LuCoC2 (Amm2): theory against experiment

### Band gap
| source | value | notes |
|---|---|---|
| r2SCAN+SOC | 0.00 eV | calculated |
| r²SCAN | 0.00 eV | calculated |
| r2SCAN+rVV10 | 0.00 eV | calculated |
| PBE | 0.00 eV | calculated |
| PBEsol+DMFT | 0.00 eV | calculated |
| revTPSS | 0.00 eV | calculated |
| N12 | 0.00 eV | calculated |
| LDA | 0.00 eV | calculated |
| SCAN+rVV10 | 0.00 eV | calculated |
| PBEsol | 0.00 eV | calculated |
| HSE06 | 0.00 eV | calculated |
| lab | 0 eV | a metal, no gap |

### Debye temperature
| source | value | notes |
|---|---|---|
| BEEF-vdW | 468 K | calculated |
| vdW-DF2 | 432 K | calculated |
| PBEsol | 494 K | calculated |
| rev-vdW-DF2 | 483 K | calculated |
| PBE0 | 496 K | calculated |
| LDA | 505 K | calculated |
| r²SCAN | 493 K | calculated |
| vdW-DF3-opt2 | 485 K | calculated |
| optB86b-vdW | 485 K | calculated |
| PBE | 474 K | calculated |
| HSE06+D3 | 514 K | calculated |
| optB88-vdW | 474 K | calculated |
| HSE06 | 495 K | calculated |
| RPBE | 462 K | calculated |
| lab | 444 K | orthorhombic CeNiC2-type, calorimetric, low temperature specific heat |